First-principles data

Calculations on TiGe(001) surface (space group #63) (t_film = 16.5 Å) with r²SCAN yield a surface energy of 1.50 J/m². With PET-OMAD-S (machine-learned potential), we obtain for Pt3SSe3Te2 (space group Cm) (remark: without LO-TO splitting) a highest zone-center phonon frequency of 310 cm⁻¹. Calculations on RuCoNi₂(101̄0) surface (space group #166) (t_film = 6.6 Å) with PBEsol yield a mean distance to the nearest neighbour of 2.413 Å, a distance between the film's outermost nuclei of 5.682 Å and a shortest distance between two atoms of 2.347 Å. Calculations on the (100) surface of RbKCdO2 (space group I4mm) (8.0 Å film) with HSE06 yield an ionization potential of 3.71 eV. With PBEsol, we obtain for MnPtGe(112̄0) surface (space group #187) (t_film = 6.4 Å) a work function of 4.65 eV. With r2SCAN+D3(BJ)-ATM, we obtain for K₂CdO₂(010) surface (space group #60) (t_film = 6.1 Å) (remark: doubtful: the cells may differ in a second way, such as a distortion that only some of them made, so their differences needn't come from the stated change) an ionization potential of 2.58 eV. With PBEsol, we obtain for Mn₆FeCo₅(001) surface (space group #71) (t_film = 5.9 Å) a surface energy of 2.83 J/m². Calculations on O′3-type Na₃SbCo₂O₆ with r²SCAN yield a largest spin moment on one atom of 2.639 μB. Measurements on it find an ordered moment of 1.79 μB (for Co, 1.5 K, neutron powder diffraction). With SCAN, we obtain for A15 Mo₃Ge a density of states within about 0.4 eV of the Fermi level of 0.469 states/eV per atom. With HSE06, we obtain for a film, in (112̄0) orientation, of LaAg₂Zn (thickness ≈ 11 Å, indices referred to the ordered cell, Li substituted for the outermost Ag) a density of states within about 0.2 eV of the Fermi level of 0.764 states/eV per atom. With PBEsol, we obtain for Pt₄Au(100) surface (space group #87) (t_film = 9.4 Å) a density of states within about 0.2 eV of the Fermi level of 1.624 states/eV per atom. With MS0, we obtain for a two-dimensional crystal of In₂S₂Se an ionization potential of 6.81 eV. Calculations on Cr substituting for Ta in θ-TaN (space group P-6m2) (1 in 18) with HSE06 (remark: doubtful: the cell isn't fully relaxed) yield a substitution energy of 3.27 eV. With r²SCAN, we obtain for ordered Ga₀.₂Al₀.₈As₀.₂Sb₀.₈(112̄0) surface (space group #160) (t_film = 4.3 Å) a surface energy of 0.51 J/m². With HSE06, we obtain for ordered Ta₀.₅Nb₀.₅Pd₆Zn (space group #139) a bulk modulus of 181 GPa. Calculations on Al substituting for Si in YSi2 (space group P6/mmm) (1 in 24) with PBEsol yield a substitution energy of -0.02 eV. Calculations on In₂CS (space group #166) with PBEsol yield a volume of 16.6 Å³ per atom. With LAK, we obtain for a neutral oxygen monovacancy (V(O)) in CdO (cadmium oxide) (space group #87) (Cd-rich case, periodic cell with 24 atoms) (remark: doubtful: it includes the strain energy of another functional's geometry) a formation energy of 0.09 eV. With HSEsol+SOC, we obtain for a film, in (100) orientation, of SrAg₅In (slab thickness of about 7 Å) a calculated band gap of 0.00 eV. Calculations on the (100) surface of Cu5GaAl2 (space group I4/mmm) (6.3 Å film) with HSE06 (remark: doubtful) yield a work function of 4.59 eV. With PBEsol, we obtain for a neutral Al vacancy in InGa2AlP4 (space group P3m1) (32-atom cell) (remark: doubtful: the moment doesn't fit the electron count, so bands are partly filled on this k-mesh) a net spin moment of the cell of 0.666 μB and a largest spin moment on one atom of 0.104 μB. With PBEsol, we obtain for a neutral N vacancy (next to 3 Al and 3 Y) in YSc3Al2N6 (space group P-3m1) (48-atom cell) a calculated widest gap near the Fermi level of 0.429 eV and a calculated gap between filled and empty levels of 0.000 eV. With LDA, we obtain for Al substituting for Si (3-fold site) in Hf3Ni2Si4 (space group C2/m) (1 in 12) a density of states within about 0.4 eV of the Fermi level of 0.399 states/eV per atom. Calculations on wolframite-type magnesium tungstate (space group #13) with LAK yield a calculated smallest direct gap of 4.043 eV. Experimentally, it has a band gap of 4.95 eV (77 K, excitation threshold of thermally stimulated luminescence). With r²SCAN, we obtain for SrMgPdAg(112̄0) surface (space group #160) (t_film = 11.5 Å) a density of states within about 0.2 eV of the Fermi level of 0.424 states/eV per atom. With r²SCAN, we obtain for Mg₃Ru (space group #139) a calculated band gap of 0.00 eV. With GAM, we obtain for a germanium atom occupying a carbon lattice site (Ge(C)) (4-fold site) in calcium carbide-III (substituted fraction x = 1/48) (remark: doubtful: it includes the strain energy of another functional's geometry) a substitution energy of 2.46 eV. With r²SCAN, we obtain for a titanium atom occupying a scandium lattice site (Ti(Sc)) in ScS (scandium monosulfide) (space group #194) (substituted fraction x = 1/18) a density of states within about 0.4 eV of the Fermi level of 0.542 states/eV per atom, a spin polarisation near the Fermi level of -0.66 %, a net spin moment of the cell of 1.203 μB and a largest spin moment on one atom of 1.101 μB. With r²SCAN, we obtain for MgNi4As2 (space group P42/mnm) a calculated band gap of 0.00 eV. Calculations on a two-dimensional crystal of WSeTe with PBEsol yield a density of states within about 0.4 eV of the Fermi level of 0.280 states/eV per atom. Calculations on Al substituting for Fe in Sc2FePt (space group Fm-3m) (1 in 8) with vdW-DF2 (remark: doubtful) yield a net spin moment of the cell of 3.424 μB. With HSE06, we obtain for Pt₂Ni₃(110) surface (space group #139) (t_film = 3.8 Å) (remark: doubtful: the cells may be in different spin or electronic states, so their differences needn't come from the stated change) a net magnetic moment of 0.81 μB per atom.